Q: What does HSE06 give for Al3B3N3SbP2 (P31m, no. 157)?
A: The computed Eg^dir is 1.329 eV and the median photon energy hν for optical transitions is 6.738 eV.

Q: What does r2SCAN+D3(BJ) give for C6F8O4 (P-1, no. 2)?
A: The computed band gap is 3.3 eV.

Task: estimate the LDA result for PoSe2 (C2/m, no. 12) (remark: doubtful).
Answer: reciprocal of the direction-averaged inverse hole effective mass 0.248 m_e

Task: estimate the PET-OMat-S (machine-learned potential) result for ZnCo2RhSc4 (R-3m, no. 166) (remark: without LO-TO splitting).
Answer: highest Γ-point phonon frequency 260 cm⁻¹

Q: What does PBEsol give for Fe5Pt3 (I-4m2)?
A: The net spin moment is 1.8 μ_B/atom.

Q: What does PBEsol give for Ga2Co4FeMn (R-3m, no. 166) (R-3m chemical order, 100% hetero-pairs)?
A: The net spin moment is 1.1 μ_B/atom.

Q: What does WC give for indium(II) sulfide (Pnnm, no. 58)?
A: The computed Eg^dir is 1.753 eV.
As measured, InS (Pnnm) has a smallest direct gap of 2.58 eV (orthorhombic, single crystal, 10 K, optical absorption).

Q: What does r2SCAN give for In2AgSn2Co3 (R3m, no. 160)?
A: The density is 8.938 g/cm³, the avg. NN distance rNN is 2.699 angstrom, the lattice parameter a is 4.346 angstrom, the lattice parameter c is 25.62 angstrom and the ⟨dNN⟩ (Sn site, 14-fold coordination) is 3.047 angstrom.

Task: estimate the SevenNet-0 (machine-learned potential) result for CrV2S4 (P-1).
Answer: volume per atom 15 A^3/atom

Q: What does r2SCAN give for Sn2CdPbSe4 (I4/mmm, no. 139)?
A: The volume per atom is 27 A^3/atom.

Task: estimate the LDA result for Ir4RuCr4 (Imm2, no. 44) (remark: doubtful: the average over energy may be far from the value at the Fermi level itself, and can even change the other way).
Answer: electronic density of states near the Fermi level (within about 0.2 eV) 1.199 states/eV per atom

Q: What does LDA give for InFeMn2N (P4/mmm, no. 123) (remark: doubtful)?
A: The MAE (positive for easy axis) is 0.065 meV per atom, the Ku is 0.969 MJ/m³ and the orbital part of the moment on the most strongly magnetic element is 0.020 μB.

Q: What does MS-PBEl give for TaSiGe (P3_112, no. 151) (uniaxial strain ∥ [0001]: -0.8%)?
A: The electronic density of states near the Fermi level (within about 0.2 eV) is 0.340 states/eV per atom.

Task: estimate the PBEsol result for In3Co (P4_2/mnm, no. 136) ((100)-plane biaxial strain: -0.8%).
Answer: computed band gap 0.0 eV

Task: estimate the LDA result for LiBi4Nb3O14 (C2/c) (+1.5% shear strain between [001] and [010]).
Answer: computed Eg^dir 2.956 eV
Experimentally, unstrained LiBi4Nb3O14 (C2/c) has a band gap of 3.0 eV (UV-visible spectra).

Q: What does r2SCAN+rVV10 give for Al4Zn3LiCa2 (P-4m2, no. 115) (remark: doubtful)?
A: The electronic density of states near the Fermi level (within about 0.2 eV) is 0.366 states/eV per atom.

Q: What does r2SCAN give for RuCrP (Pnma, no. 62) ((001)-plane biaxial strain: +2.4%, cell clamped out of plane) (remark: doubtful)?
A: The total energy per atom referenced to zero strain is 18.07 meV per atom.

Q: What does r2SCAN+rVV10 give for Al5GaP4As2 (Cm, no. 8) ((001)-plane biaxial strain: +1%)?
A: The average electron effective mass is 0.28 m_e.

Q: What does PBEsol+SOC give for CoNi2Cd (P4/mmm)?
A: The net spin moment is 0.7 μ_B/atom.

Q: What does r2SCAN give for Ni9Ir2Cr (P4/mmm, no. 123) (same cell size and shape as CrFe2Ni9)?
A: The electronic density of states near the Fermi level (within about 0.4 eV) is 1.182 states/eV per atom, the spin polarisation of the electronic states near the Fermi level is -27.99 %, the Hill-averaged shear modulus GH is 118.9 GPa, the aggregate Young's modulus Y (VRH) is 311.6 GPa, the C11 is 365.4 GPa and the C12 is 221.8 GPa.

Q: What does r2SCAN give for AuSb3O6 (P2/m, no. 10) (at a pressure of 10 GPa)?
A: The average electron effective mass is 1.09 m_e.

Q: What does PBEsol give for BiFr3 (P6_3/mmc, no. 194)?
A: The volume per atom is 58 A^3/atom.

Task: estimate the PET-OMAD-S (machine-learned potential) result for Ni12Zr2Si7 (P-3, no. 147) ((11-20)-plane biaxial strain: -1.2%).
Answer: total energy per atom referenced to zero strain 2.795 meV per atom and half-trace of the in-plane stress tensor (compression negative) -3.140 GPa

Q: What does r2SCAN give for MgScTi4Ni6 (I4/mmm) (-0.8% uniaxial strain along [110])?
A: The volume per atom is 14 A^3/atom.